DFT results

| crystal | space group | system | experiment | theory | remark | result |
|---|---|---|---|---|---|---|
| TiWAlC | P3̄m1, No. 164 | - | - | PET-MAD-S 1.6 (machine-learned potential) | - | average volume per atom 13.6 Å³ per atom |
| γ-indium(II) selenide | R3m, No. 160 | - | - | LDA | - | average volume per atom 27.9 Å³ per atom |
| MnFe₃B₄ | Pm, No. 6 | ε_biax = -1% in the (001) plane | - | GGA-PBEsol | - | calculated band-gap energy 0.00 eV |
| CaZn2Cu3 | Cmmm | -3% uniaxial strain along [100] | - | r²SCAN | - | unit-cell edge length a 5.067 Å; cell length b 8.916 Å; unit-cell parameter c 4.112 Å; ρ_calc 6.461 g/cm3; average nearest-neighbor distance 2.594 Å; shortest Ca nearest-neighbour distance 2.927 Å |
| barium aluminum tantalate (Ba₂AlTaO₆) | Fm3̄m, No. 225 | - | - | vdW-DF-C09 | - | heat of formation -3.50 eV per atom |
| gallium monoarsenide (GaAs) | - | - | volume 22.59 Å³/atom (diffraction) | GGA-PBEsol | - | average volume per atom 23.0 Å³ per atom |
| BiSbSe₃ | - | two-dimensional crystal, +2% uniaxial strain along the shortest lattice vector, other dimensions fixed | - | r²SCAN+D3(BJ) | - | calculated band-gap energy 0.78 eV |
| AuAg₂ | P3̄m1, No. 164 | - | - | EAM (force field) | - | wavenumber of the lowest-lying optical phonon at the Brillouin zone centre (negative if imaginary) 53.66 cm^-1 |
| Mn₂Mo | P6₃/mmc, No. 194 | - | - | GGA-PBE | - | D(E) averaged from about 0.4 eV below to about 0.4 eV above E_F 1.273 states/eV per atom |
| Tl-2201 (TBCCO-2201) | I4/mmm, No. 139 | - | - | r²SCAN | - | D(E) averaged from about 0.4 eV below to about 0.4 eV above E_F 0.115 states/eV per atom |
| cobaltous chloride (CoCl₂) | - | two-dimensional crystal, ΔL/L_0 = +2% along the in-plane direction orthogonal to a shortest lattice vector, other dimensions clamped | - | GGA-PBE | - | magnetic moment per atom 1.00 Bohr magnetons per atom |
| titanium(IV) oxide (TiO₂) | P6₂22, No. 180 | - | TiO2 (P42/mnm): volume 10.41 Å³/atom (diffraction) | PET-MAD-S 1.6+D3(BJ) (machine-learned potential) | - | average volume per atom 19.6 Å³ per atom |
| magnesium germanium nitride (MgGeN₂) | P2₁/c, No. 14 | ε_biax = +1% in the (010) plane | - | PET-OMAD-S (machine-learned potential) | - | E_strain 1.455 meV atom⁻¹; avg. in-plane stress (+ = tension) 1.933 GPa |
| InGa₅Al₂N₈ | Cm, No. 8 | - | - | GGA-PBE | - | electron band mass 0.18 mₑ |
| In4Au3P7 | R3m | - | - | GGA-PBE | - | average volume per atom 24.2 Å³ per atom |
| YSn₃ | Pm3̄m, No. 221 | - | - | LDA (VWN) | doubtful | D(E) averaged from about 0.2 eV below to about 0.2 eV above E_F 0.477 states/eV per atom; average Fermi velocity 7.227 10⁵ m/s |
| CoAuTl₃ | P3m1, No. 156 | - | - | LDA | - | average volume per atom 20.6 Å³ per atom |
| rock salt lanthanum monosulphide | Fm3̄m, No. 225 | - | - | GGA-PBE | without LO-TO splitting | highest-frequency Γ mode without LO–TO splitting 252 cm^-1 |
| Cd₃HgSTe₃ | Pm, No. 6 | - | - | RPBE | without LO-TO splitting | highest-frequency Γ mode without LO–TO splitting 249 cm^-1 |
| ScBiFe₂O₆ | R3, No. 146 | - | - | r²SCAN+rVV10 | - | D(E_F) 0.679 states/eV per atom; spin polarisation near the Fermi level -24.23 %; highest spin magnetic moment among all atomic sites 3.825 μB |
| SnGe₃Te₄ | Pm, No. 6 | - | - | GGA-PBEsol | doubtful: the gap is so narrow that the bands may be inverted | electron band mass 0.19 mₑ |
| K₂ZnMnF₇ | Imma, No. 74 | - | - | PBE+U | - | unit-cell edge length a 7.719 Å; cell length b 10.82 Å; unit-cell parameter c 8.025 Å |
| Er2Ni2Sn | P4/mbm | - | - | GGA-PBE | - | average volume per atom 19.3 Å³ per atom |
| Pb₄SSeTe₂ | Pm, No. 6 | - | - | LDA | doubtful: the gap is so narrow that the bands may be inverted | electron band mass 0.14 mₑ |
| Ge₃C | P4̄m2, No. 115 | ε_[100] = -2%, uniaxial | - | GFN1-xTB (tight binding) | - | D(E) averaged from about 0.2 eV below to about 0.2 eV above E_F 0.074 states/eV per atom; E_strain 3.105 meV atom⁻¹; uniaxial stress (tension positive) -2.688 GPa |
| HfZr₂GeO₈ | Pmm2, No. 25 | - | - | GGA-PBEsol | - | ρ_calc 7.212 g/cm3; average nearest-neighbor distance 2.004 Å; unit-cell edge length a 3.504 Å; cell length b 3.514 Å; unit-cell parameter c 10.50 Å; mean Ge-site bond distance (CN = 4) 1.963 Å |
| Mo₃WTe₈ | - | two-dimensional crystal | - | GGA-PBE | - | unit-cell edge length a 6.936 Å; cell length b 12.69 Å; average nearest-neighbor distance 2.744 Å; height difference Δz between the highest and lowest atoms 4.148 Å |
| AuGa3 | Pm-3n | - | - | r²SCAN+SOC | doubtful | D(E) averaged from about 0.2 eV below to about 0.2 eV above E_F 0.387 states/eV per atom |
| Ba₆N₂PSb | P4/mmm, No. 123 | - | - | PBE+D3(BJ) | - | calculated band-gap energy 0.00 eV |
| elemental ruthenium (Ru) | - | under 2 GPa | Ru (cph, P63/mmc) at ambient pressure: melting point 2310 °C | GGA-PBEsol | - | D(E) averaged from about 0.2 eV below to about 0.2 eV above E_F 0.785 states/eV per atom; average Fermi velocity 6.641 10⁵ m/s; melting temperature T_m 2796 K |
| ZrGeO4 | Cmmm | - | - | GGA-PBEsol | - | longest O–neighbour distance in the first coordination sphere 2.113 Å |
| boron nitride (BN) | P6̄m2, No. 187 | starting prototype: WC | BN (phase not stated): formation enthalpy -60.1 kcal/mol, or -1.3 eV/atom (298 K, mean of calorimetric and equilibrium measurements) | rev-vdW-DF2 | - | heat of formation 1.17 eV per atom |